{"formula": "RaGa2SiSe6", "sg": "P1, No. 1", "case": "neutral V_Se defect (site 2 of 6), 30-atom cell", "xc": "r2SCAN", "theoretical largest gap near EF [eV]": 2.375, "theoretical HOMO-LUMO energy gap ΔEHL [eV]": 2.375}
{"formula": "Cu4TiTe4", "sg": "I-42m, No. 121", "case": "neutral Cu_Ti defect, 36-atom cell", "xc": "r2SCAN", "theoretical largest gap near EF [eV]": 0.607, "theoretical HOMO-LUMO energy gap ΔEHL [eV]": 0.000}
{"formula": "triclinic copper tungstate", "experimental value": "band gap 2.3 eV", "xc": "revM11", "remark": "not the ground state; doubtful", "theoretical largest gap near EF [eV]": 8.340}
{"formula": "Hf2Sn2S7Se", "sg": "Pm, No. 6", "case": "Al_Sn defect (next to 4 S and 2 Se), 1 in 4", "xc": "HSE06+D3(BJ)", "theoretical largest gap near EF [eV]": 0.449, "theoretical HOMO-LUMO energy gap ΔEHL [eV]": 0.000}
{"formula": "CsKMg2Sb2", "sg": "P4mm, No. 99", "xc": "HSE06", "theoretical largest gap near EF [eV]": 1.607, "theoretical HOMO-LUMO energy gap ΔEHL [eV]": 1.607}
{"formula": "Ca3Al3Si2SbO14", "sg": "P321, No. 150", "xc": "HSE12", "theoretical largest gap near EF [eV]": 6.576, "theoretical HOMO-LUMO energy gap ΔEHL [eV]": 6.576}
{"formula": "t-lanthanum vanadate", "case": "Na_V defect, 1 in 6", "experimental value": "undoped LaVO4 (monoclinic monazite, P21/c): band gap 3.5 eV (powder)", "xc": "PBEsol", "remark": "doubtful: two programs disagree under PBEsol", "theoretical largest gap near EF [eV]": 1.810, "theoretical HOMO-LUMO energy gap ΔEHL [eV]": 0.708}
{"formula": "In3AlP3Sb", "sg": "Cm, No. 8", "xc": "DD-RSH-CAM", "theoretical largest gap near EF [eV]": 1.043, "theoretical HOMO-LUMO energy gap ΔEHL [eV]": 1.043}
{"formula": "RbKPb2As2", "sg": "P3m1, No. 156", "case": "neutral V_K defect, 24-atom cell", "xc": "HSE06", "theoretical largest gap near EF [eV]": 0.628, "theoretical HOMO-LUMO energy gap ΔEHL [eV]": 0.000}
{"formula": "MgMoN2", "sg": "P63/mmc, No. 194", "case": "Pt_Mg defect, 1 in 8", "xc": "HSE06", "theoretical largest gap near EF [eV]": 0.404, "theoretical HOMO-LUMO energy gap ΔEHL [eV]": 0.000}
{"formula": "scheelite lutetium phosphate", "experimental value": "LuPO4 (I41/amd): band gap 8.27 eV (approximate value)", "xc": "HSE06", "theoretical largest gap near EF [eV]": 7.829, "theoretical HOMO-LUMO energy gap ΔEHL [eV]": 7.829}
{"formula": "Rb5NaO2Te", "sg": "P4/mmm", "case": "Cl substituting for Te, 1 in 4", "xc": "r2SCAN+D3(BJ)", "remark": "doubtful: the moment doesn't fit the electron count, so bands are partly filled on this k-mesh", "theoretical largest gap near EF [eV]": 0.520, "theoretical HOMO-LUMO energy gap ΔEHL [eV]": 0.000}
{"formula": "BaSr2O", "sg": "Fd-3m, No. 227", "case": "neutral O_i defect, 32-atom cell", "xc": "B1WC", "remark": "doubtful: a hybrid seldom loses a moment, so this one has probably kept a false state from its start", "theoretical largest gap near EF [eV]": 0.421, "theoretical HOMO-LUMO energy gap ΔEHL [eV]": 0.421, "total magnetic moment per cell [μ_B]": 0.000, "maximum atom-resolved spin moment [μ_B]": 0.051}
{"formula": "Sn5S8Se2", "sg": "P-3m1, No. 164", "case": "As_S defect (site 3 of 4), 1 in 24", "experimental value": "undoped SnS1.6Se0.4 (alloy, P-3m1): band gap 1.9 eV (300 K, piezoreflectance)", "xc": "DD-r2SCANH", "theoretical largest gap near EF [eV]": 1.024, "theoretical HOMO-LUMO energy gap ΔEHL [eV]": 1.024, "total magnetic moment per cell [μ_B]": 1, "maximum atom-resolved spin moment [μ_B]": 0.411}
{"formula": "GaAl4P2Sb3", "sg": "Imm2", "case": "neutral P vacancy, 30-atom cell", "xc": "r2SCAN", "theoretical largest gap near EF [eV]": 0.250, "theoretical HOMO-LUMO energy gap ΔEHL [eV]": 0.000}
{"formula": "Ba2TiSnO6", "sg": "Pmm2, No. 25", "xc": "LC-ωPBE", "theoretical largest gap near EF [eV]": 9.230, "theoretical HOMO-LUMO energy gap ΔEHL [eV]": 9.230}